First-principles data

r²SCAN+rVV10 gives Cs3Rb6Tl3Re12Te29Se [R3] a G of 9 GPa and an elastic modulus (E) of 24 GPa. r²SCAN predicts that Tl2Ba2Mg11Sb2F34 [P-1] has a G of 27 GPa and an elastic modulus (E) of 70 GPa. r²SCAN gives GaZnPS [P3m1] a G of 45 GPa and an elastic modulus (E) of 114 GPa. Experiment gives Al (fcc, Fm-3m) a shear modulus of 26.1 GPa (polycrystal) and a Young's modulus of 68.9 GPa. r²SCAN gives aluminum [I-43m] (no spin) a G of 25.6 GPa and an elastic modulus (E) of 69.8 GPa. In the lab, MoWNbTa (Im-3m) shows a Young's modulus of 220 GPa. r²SCAN predicts that MoWNbTa [F-43m] has a G of 77 GPa and an elastic modulus (E) of 209 GPa. PBEsol gives Zr6AlNaN8 [P3m1] a G of 108 GPa and an elastic modulus (E) of 272 GPa. r²SCAN+rVV10 gives Bi4Au3Lu3 [I-43d] a G of 38 GPa and an elastic modulus (E) of 98 GPa. r²SCAN gives Fr2Si4O9 [P-1] a G of 16 GPa and an elastic modulus (E) of 39 GPa. r²SCAN predicts that Al2TiSn3Ta2O16 [P2] has a G of 99 GPa and an elastic modulus (E) of 259 GPa. r²SCAN predicts that orthorhombic barium cerate [Pnma] has a G of 51 GPa and an elastic modulus (E) of 134 GPa. LDA predicts that ZnPd3 [P4/mmm] has a G of 65 GPa and an elastic modulus (E) of 176 GPa. r²SCAN gives CsCuPTeSe2 [P21/c] a G of 6 GPa and an elastic modulus (E) of 16 GPa. PBEsol predicts that Hf3TiN4 [Pm-3m] has a G of 176 GPa and an elastic modulus (E) of 437 GPa. PBEsol gives Hf2Ir5AlB2 [P4/mbm] a G of 133 GPa and an elastic modulus (E) of 342 GPa. r²SCAN+D4 predicts that AlBSe3 [Cc] has a G of 31 GPa and an elastic modulus (E) of 77 GPa. r²SCAN predicts that TaInBr3 [R-3] has a G of 8 GPa and an elastic modulus (E) of 20 GPa. As measured, SiC (phase not stated) has a shear modulus of 165 GPa. As measured, SiC (α, P63mc) has a Young's modulus of 483 GPa. r²SCAN gives silicon carbide [Pmn21] a G of 188 GPa and an elastic modulus (E) of 440 GPa. r²SCAN gives Cr3Al2Ge4 [Pmmn] a G of 68 GPa and an elastic modulus (E) of 168 GPa. r²SCAN predicts that GaBiSb2O8 [C2/c] has a G of 85 GPa and an elastic modulus (E) of 213 GPa. PBEsol predicts that AuTa2C [P63/mmc] has a G of 96 GPa and an elastic modulus (E) of 253 GPa. As measured, CuAl2 (I4/mcm) has a shear modulus of 41.4 GPa (4.2 K, ultrasonic pulse-echo) and a Young's modulus of 103 GPa. r²SCAN+rVV10 predicts that copper dialuminide [Cmce] has a G of 70 GPa and an elastic modulus (E) of 172 GPa. r²SCAN+rVV10 gives As2Te2Se [P21/c] a G of 11 GPa and an elastic modulus (E) of 27 GPa. r²SCAN gives SnAl8Ba3Te16 [C2] a G of 14 GPa and an elastic modulus (E) of 33 GPa. r²SCAN+rVV10 predicts that SbSe [P21/m] has a G of 13 GPa and an elastic modulus (E) of 33 GPa.